Task: estimate the GGA-PBE result for AgSn2 (space group P6/mmm).
Answer: DOS near EF (about ±0.2 eV) 0.431 states/eV per atom

Q: What does GGA-PBE give for pyrochlore Sb₂Pb₂O₇ (uniaxial strain ∥ [110]: +1%)?
A: The average volume per atom is 15 Å3/atom.
As measured, unstrained Sb2Pb2O7 (Fd-3m) has a volume of 12.78 Å³/atom (diffraction).

Q: What does HSE give for a 2D slab of GeSSe?
A: The calculated minimum direct band gap is 0.819 eV.

Q: What does GGA-PBE give for PbZnSSe (space group P4/mmm)?
A: The calculated band gap is 0.0 eV.

Q: What does HSE06@PBE give for LiGeTaO₅ (space group C2/c) (+2.4% axial strain along [010] at fixed cross-section)?
A: The calculated minimum direct band gap is 5.756 eV.

Q: What does optB88-vdW give for TaNbRu2 (space group P4/mmm) (+1.6% biaxial strain in the (001) plane) (remark: doubtful)?
A: The strain energy per atom is 7.859 meV atom⁻¹.

Q: What does r²SCAN give for Ta₂WMoSe₈ (space group Imm2)?
A: The DOS near EF (about ±0.4 eV) is 0.361 states/eV per atom.

Q: What does PET-OMAD-S+D3(BJ) (machine-learned potential) give for PZT 50/50 (space group Pmm2) (under biaxial strain of +2% in the (010) plane, other dimensions fixed)?
A: The strain energy per atom is 8.584 meV atom⁻¹ and the average of the two in-plane principal stresses (tension taken as positive) is 4.859 GPa.

Task: estimate the GFN1-xTB (tight binding) result for InGaAs₂ (space group P3m1) (under biaxial strain of +1.6% in the (0001) plane, other dimensions fixed).
Answer: lowest optical phonon frequency at Γ (imaginary shown as negative) 19.82 1/cm

Task: estimate the RPBE result for a 2D slab of MnFeBr₄ (uniaxially strained in-plane by +4%, normal to a shortest lattice vector) (remark: doubtful: it includes the strain energy of another functional's geometry).
Answer: strain energy per atom -9.193 meV atom⁻¹

Q: What does GLLB-SC give for TiSn₃S₈ (space group R3̄m) (uniaxial strain ∥ [11̄00]: -1%)?
A: The calculated band gap is 1.4 eV.

Q: What does GGA-PBEsol give for MnPtNi₂ (space group Pmm2)?
A: The DOS near EF (about ±0.2 eV) is 0.961 states/eV per atom, the DOS spin polarization near EF is 3.09 % and the max. atomic spin moment ms is 3.409 Bohr magnetons.

Q: What does PET-OMat-S (machine-learned potential) give for Si₅C₄Ge (space group Imm2) (under biaxial strain of -2.25% in the (001) plane, other dimensions fixed)?
A: The strain energy per atom is 15.32 meV atom⁻¹ and the average of the two in-plane principal stresses (tension taken as positive) is -9.468 GPa.

Task: estimate the GW (G0W0 from PBE) result for Sc₂CS (space group R3m).
Answer: calculated band gap 1.3 eV

Task: estimate the GGA-PBE result for a 2D slab of Hf₃SnS₈.
Answer: valence band maximum below the vacuum level 6.7 eV

Q: What does HSE give for YSc₂In₂N₅ (space group Imm2) (under biaxial strain of +1.6% in the (001) plane, other dimensions fixed)?
A: The calculated minimum direct band gap is 2.527 eV.

Q: What does PET-MAD-S 1.6 (machine-learned potential) give for B₄NPAs₂ (space group R3m)?
A: The G_VRH is 84.66 GPa, the E_VRH is 217.8 GPa, the elastic modulus C11 is 259.0 GPa, the elastic modulus C12 is 177.1 GPa, the elastic modulus C13 is 52.07 GPa and the elastic modulus C33 is 451.8 GPa.

Task: estimate the HSE result for iron diboride (space group Pnma) ((010) biaxial strain, ε = -2%).
Answer: calculated band gap 1.2 eV

Q: What does GGA-PBE give for PbAl2ZrO6 (space group P4/mmm) (at 8 GPa)?
A: The average volume per atom is 10 Å3/atom.

Task: estimate the PBEsol+D3(BJ) result for In₂GaAs₃ (space group P6₃mc) ((0001) biaxial strain, ε = -0.5%).
Answer: calculated band gap 0.0 eV

Task: estimate the Stillinger-Weber (force field) result for Cd₃Hg₂Te₅ (space group R3m) ((100) biaxial strain, ε = -1%).
Answer: average volume per atom 33 Å3/atom

Task: estimate the r²SCAN result for Cd₂ZnTe₃ (space group Imm2).
Answer: hole effective mass (harmonic mean over directions) 0.216 m_0

Task: estimate the r2SCAN+rVV10 result for TiMoAlC (space group P3̄m1).
Answer: calculated band gap 0.0 eV

Task: estimate the GGA-PBEsol result for NbV₂MoS₆ (space group R3) ((0001) biaxial strain, ε = +1.5%).
Answer: DOS near EF (about ±0.2 eV) 0.654 states/eV per atom, DOS spin polarization near EF 22.69 %, max. atomic spin moment ms 0.703 Bohr magnetons, strain energy per atom 1.608 meV atom⁻¹ and average of the two in-plane principal stresses (tension taken as positive) 1.314 GPa

Task: estimate the LDA result for Cr3AgN (space group P-4m2).
Answer: calculated band gap 0.0 eV

Task: estimate the GGA-PBEsol result for SiGe (space group P3m1).
Answer: average volume per atom 21 Å3/atom

Task: estimate the HSE06@PBE result for Sr4Bi2O (space group I4/mmm).
Answer: calculated minimum direct band gap 1.706 eV

Task: estimate the r²SCAN result for a sheet of NbTe2.
Answer: vacuum work function 5.2 eV

Task: estimate the optB88-vdW result for MnZnS₂ (space group P3̄m1) (constrained to the MnZnSe₂ lattice).
Answer: net magnetic moment μ 1.2 μB/atom

Task: estimate the RPBE result for CdZn₂S₃ (space group P3m1) (uniaxial strain ∥ [11̄00]: -1.2%).
Answer: hole effective mass (harmonic mean over directions) 0.546 m_0

Task: estimate the r²SCAN result for Ti₆BSi₂ (space group P6̄2m).
Answer: average volume per atom 15 Å3/atom
When Ti6BSi2 (P-62m) is measured, the volume is 14.86 Å³/atom (diffraction).

Task: estimate the HSEsol result for Li₄BN₂Cl (space group P4/mmm).
Answer: calculated minimum direct band gap 3.667 eV